{"formula": "full-Heusler Co2MnSn", "xc": "r2SCAN", "ΔH_f [eV per atom]": -0.16, "experiment": "formation enthalpy -62.41 kJ/mol, or -0.1617 eV/atom (powder, 298 K, high-temperature direct synthesis calorimetry)"}
{"formula": "N4Sc2SnZn", "sg": "I-4", "case": "on the lattice of ZnAl2SnN4", "xc": "PBEsol", "lowest optical phonon frequency at Γ (imaginary shown as negative) [cm^-1]": 136.2, "average electronic part of the relative permittivity": 6.737, "directionally averaged long-wavelength refractive index": 2.596, "extraordinary minus ordinary refractive index": -0.014}